Calculated properties

Calculations on GeSn₂S₃Se₃ (space group No. 8) with optB88-vdW (remark: doubtful) yield a harmonic average of the effective mass of holes over crystal directions of 0.725 m0. Calculations on WO₃ (tungsten(VI) oxide) (space group No. 221) (+3% uniaxial deformation along [111], cell otherwise fixed) with PET-MAD-S 1.6 (machine-learned potential) yield a softest optical mode frequency at q = 0 (negative if unstable) of -288.4 cm^-1. Calculations on a sheet of AlI3 (+1% biaxial strain in its plane) with DFT (r2SCAN) yield a strain energy per atom of 1.261 meV per atom and a mean normal membrane stress (tension positive) of 0.385 N/m. With PW91+U, we obtain for pyrochlore calcium pyrotantalate a mean atomic volume of 13.2 Å^3/atom. Experiment gives it a volume of 12.67 Å³/atom (diffraction). Calculations on Pt3PdZn4 (space group Pmm2) (+0.75% biaxial strain in the (001) plane) with SevenNet-l3i5 (machine-learned potential) yield a mean atomic volume of 14.9 Å^3/atom. Calculations on Lu₄Ag₂LiCuS₈ (space group No. 8) (-0.75% isotropic strain within the (001) plane) with DFT (PBEsol) yield a unit-cell edge length a of 12.55 angstrom, a cell parameter along the b axis of 7.653 angstrom, a unit-cell parameter c of 9.195 angstrom, a density of 6.377 g cm⁻³, an average nearest-neighbor distance ⟨dNN⟩ of 2.415 angstrom and a shortest Ag nearest-neighbour distance of 2.413 angstrom. Calculations on Hg₄S₂SeTe (space group No. 1) (ordered Cm structure with 54% unlike-atom pairs) with DFT (PBEsol) yield a unit-cell edge length a of 4.316 angstrom, a cell parameter along the b axis of 7.483 angstrom, a unit-cell parameter c of 7.484 angstrom, a density of 7.817 g cm⁻³ and an average nearest-neighbor distance ⟨dNN⟩ of 2.591 angstrom. Calculations on AlB2-type tantalum diboride (space group No. 191) (at a pressure of 2 GPa) with MACE-MPA-0 (machine-learned potential) yield a mean atomic volume of 9.1 Å^3/atom. When TaB2 (P6/mmm) at ambient pressure is measured, the volume is 8.98 Å³/atom (diffraction).